HgZnS2 (space group P3m1), at 1 GPa | Stillinger-Weber (force field) | V/N: 22.1 Å³/atom
In4TeSe2S (space group P3m1, no. 156) | SevenNet-l3i5+D3(BJ) (machine-learned potential) | V/N: 30.4 Å³/atom
InBPAs (space group Pmm2, no. 25) | DFT-PBEsol | V/N: 18.7 Å³/atom
CsGaOSe (space group Pmm2, no. 25), P = 0.5 GPa | DFT (LDA) | V/N: 24.2 Å³/atom
SnGeTe2 (space group P4/mmm) | DFT (LDA) | V/N: 27.7 Å³/atom
IrCoNi2Si4 (space group Pm) | DFT-PBEsol | V/N: 12.4 Å³/atom
CSi3 (space group P-4m2, no. 115), P = 6 GPa | PET-OMAD-S (machine-learned potential) | V/N: 14.0 Å³/atom
MgZnTe2 (space group R3m) | PET-MAD-S 1.6 (machine-learned potential) | V/N: 31.0 Å³/atom
HfZrH4 (space group Imma) | PET-MAD-S 1.6 (machine-learned potential) (remark: doubtful: it relaxed to a cell whose proportions differ from the given one's by over 8%) | V/N: 9.0 Å³/atom
GaSc5N6 (space group Amm2, no. 38) | DFT-PBEsol | V/N: 12.8 Å³/atom
wurtzite GaAs | DFT-PBE | V/N: 23.7 Å³/atom [experiment: GaAs (F-43m): volume 22.59 Å³/atom (diffraction)]
CrHf4NbN6 (space group P-3m1) | PET-OMat-S (machine-learned potential) | V/N: 11.0 Å³/atom
S (space group P3221) | DFT (r2SCAN) (remark: doubtful: it relaxed to a cell whose proportions differ from the given one's by over 8%) | V/N: 27.4 Å³/atom [experiment: S (Fddd): volume 25.78 Å³/atom (diffraction)]
Fe9PtPd2 (space group Cmmm, no. 65) | PET-OMat-S (machine-learned potential) | V/N: 13.0 Å³/atom
TiVO4 (space group Pc, no. 7), ε_biax = +1.5% in the (001) plane | PET-OMat-S (machine-learned potential) | V/N: 10.8 Å³/atom
Ga2NP (space group R3m), -1.6% uniaxial strain along [0001] | DFT (LDA) | V/N: 15.2 Å³/atom
Ga3SbAs2 (space group P3m1, no. 156) | DFT-PBE | V/N: 26.0 Å³/atom
rock-salt AlP | GFN1-xTB (tight binding) | V/N: 17.4 Å³/atom
Ta2IrAl (space group Pmmm, no. 47) | PET-OMat-S (machine-learned potential) | V/N: 16.3 Å³/atom
θ-Ni2Si (space group P63/mmc), at 10 GPa | DFT-PBE | V/N: 10.5 Å³/atom [experiment: Ni2Si (P63/mmc) at ambient pressure: volume 10.51 Å³/atom (diffraction)]
AuAsSn2O6 (space group Pmm2, no. 25) | DFT-PBE | V/N: 13.7 Å³/atom
La2YAlO6 (space group R-3, no. 148) | SevenNet-l3i5 (machine-learned potential) | V/N: 13.4 Å³/atom
ThReB4 (space group Cmmm, no. 65), ε_biax = +1% in the (001) plane | MACE-MPA-0 (machine-learned potential) | V/N: 11.3 Å³/atom
HfSnSiGeO8 (space group I-4m2, no. 119) | DFT-PBEsol | V/N: 11.1 Å³/atom
Cs2ZrI6 (space group Fm-3m, no. 225) | DFT-PBE | V/N: 48.9 Å³/atom
W4S3Se4Te (space group P3m1, no. 156), P = 1 GPa | rev-vdW-DF2 | V/N: 19.7 Å³/atom
MoAlB3 (space group Cm, no. 8) | DFT-PBEsol | V/N: 10.1 Å³/atom
YF3 (space group P-3m1, no. 164), P = 12 GPa | DFT (LDA) | V/N: 12.4 Å³/atom [experiment: YF3 (Pnma) at ambient pressure: volume 11.96 Å³/atom (diffraction)]
Mg2HgZn2Te5 (space group R3m, no. 160), ordered R3m structure with 25% unlike-atom pairs | SevenNet-l3i5 (machine-learned potential) | V/N: 33.0 Å³/atom
tetragonal PbTiO3, ε_biax = +3.6% in the (100) plane | PET-MAD-S 1.6 (machine-learned potential) | V/N: 13.7 Å³/atom [experiment: unstrained PbTiO3 (P4mm): volume 12.63 Å³/atom (diffraction)]
GaAl6As5Sb2 (space group R3m, no. 160), ε_biax = -1.6% in the (0001) plane | DFT-PBEsol | V/N: 24.1 Å³/atom
LiAuSb (space group P4/nmm, no. 129), ε_biax = -1% in the (100) plane | DFT-PBEsol | V/N: 21.7 Å³/atom